First-principles data

formula	symmetry	system	experiment	method	calculated energy band gap [eV]
O₂S	P2₁, no. 4	under 1.5 GPa pressure	-	r2SCAN+D3(BJ)	2.41
MoReS₄	P6̄m2, no. 187	under 0.5 GPa pressure	-	DFT (LDA)	0.00
η2-AlCu	C2/m, no. 12	-	band gap 0 eV (metallic, no gap)	DFT (LDA)	0.00
NbAlCo	P63/mmc	on the lattice of NbRuCo	-	HSE12	0.00
SSiZn	P3m1, no. 156	-	-	DFT-HSE06	0.00
I₄InO₁₂Rb	C2, no. 5	+0.5% (001) biaxial strain	-	AM05	2.95
La₂W	I4/mmm, no. 139	-	-	AM05	0.00
rhombohedral CuO₂Sc	-	+4.5% (0001) biaxial strain	unstrained CuO2Sc (3-layer polytype, R-3m): optical gap 3.88 eV (powder, UV-vis absorption spectra)	GW (G0W0@r2SCAN)	3.37
AsS₃Sb₃Te₃	Pm, no. 6	-	-	r2SCAN0	1.05
CrN₂	P6₃/mmc, no. 194	-	-	DFT-HSE06	0.79
Co₂GeRuSi₂	Amm2, no. 38	-1% [001] uniaxial strain	-	DFT-HSE06	0.00
CaS₂Sn	Imma, no. 74	-	-	DFT-HSE06	0.32
C2H8FN4O4P	Cc	-1.5% uniaxial strain along [001], other dimensions held	-	HSE06+D3	6.66
C₂H₂N₄O₁₂	P2₁/c, no. 14	(010) biaxial strain, ε∥ = +2.4%, ε⊥ = 0	-	HSE06+D3(BJ)	6.00
Al₄As₃CdSbSe	Pm, no. 6	+1.5% (100) biaxial strain	-	mBEEF	1.38
BCMg₄	P3̄m1, no. 164	ordering with P3̄m1 symmetry, 0% of pairs unlike	-	DFT-HSE06	0.00